First-principles data

- BaAlZn2Ga2 in #164: DFT (PBEsol) Drude plasma energy (mean over directions) 5.713 eV, Drude plasma energy (in the basal plane) 6.527 eV, Drude plasma energy (along c) 3.568 eV, resistivity times mean free path, ρλ (mean over directions) 13.09 10⁻¹⁶ Ω m², resistivity times mean free path, ρλ (in the basal plane) 10.51 10⁻¹⁶ Ω m², resistivity times mean free path, ρλ (along c) 25.70 10⁻¹⁶ Ω m²
- BaMg2Ge2 in Fmmm: DFT (r2SCAN) volume 24.7 Å³/atom; vs experimental value: BaMg2Ge2 (I4/mmm): volume 24.71 Å³/atom (diffraction)
- CdZn3Se4 in #115, biaxially strained by -0.75% in the (110) plane: hybrid DFT (HSE06) calculated band gap 2.01 eV; vs experimental value: CdZn3Se4 (alloy, F-43m): band gap 2.46 eV (film, 15 K, photoluminescence)
- Sr2RuH6 in #225, (001) in-plane biaxial strain of +3%, no out-of-plane cell relaxation: PET-MAD-S 1.6+D3(BJ) (machine-learned potential) energy relative to the unstrained cell 8.654 meV/atom, mean in-plane stress, positive in tension 3.662 GPa
- V3Cr in #123: hybrid DFT (HSE06) density of states within about 0.2 eV of the Fermi level 1.018 states/eV per atom, mean Fermi velocity 4.494 10⁵ m/s
- Rb3BiF6 in #146: DFT (PBEsol) volume 22.1 Å³/atom
- InGa5N4As2 in P1: hybrid DFT (HSE06) calculated band gap 0.00 eV
- Ta2MoCO2 in Pm, on the lattice of Ta2MoCN2: DFT (r2SCAN) mean distance to the nearest neighbour 2.024 Å, mean distance from the O site to its 5 nearest neighbours 2.187 Å
- chalcopyrite CdGeAs2, at 2 GPa: DFT (PBEsol) (remark: without LO-TO splitting) top optical phonon 271 cm-1; vs experimental value: CdGeAs2 (I-42d) at ambient pressure: highest zone-centre phonon 273.7 cm⁻¹ (room-temperature micro-Raman)
- MgGaScSe2Te2 in #5, at the lattice parameters of MgGaAlSe2Te2: DFT (PBEsol) (remark: without LO-TO splitting) top optical phonon 297 cm-1
- ZrPt2Zn in #123: BEEF-vdW energy of formation -0.68 eV/atom
- Cu2ZrSTe2 in #12: DFT (PBEsol) shear modulus (Hill average) 22.43 GPa, Young's modulus (Hill average) 58.62 GPa, Poisson's ratio (Hill average) 0.307, longitudinal speed of sound in a polycrystal 3.597 km/s, transverse speed of sound in a polycrystal 1.899 km/s, elastic Debye temperature 223.9 K
- MnRh in Pmma: DFT (PBEsol) (remark: not the ground state; doubtful) lowest optical phonon at the zone centre (negative if imaginary) 130.7 cm⁻¹
- Fe6Co2NiSi3 in #44: DFT-LDA density of states within about 0.4 eV of the Fermi level 0.740 states/eV per atom, spin polarisation near the Fermi level -22.21 %, largest spin moment on one atom 2.595 μB
- W2SiP in #99: HSEsol volume 13.6 Å³/atom
- Zn2Al2Se3Te2 in P-3m1: rVV10 bulk modulus 37 GPa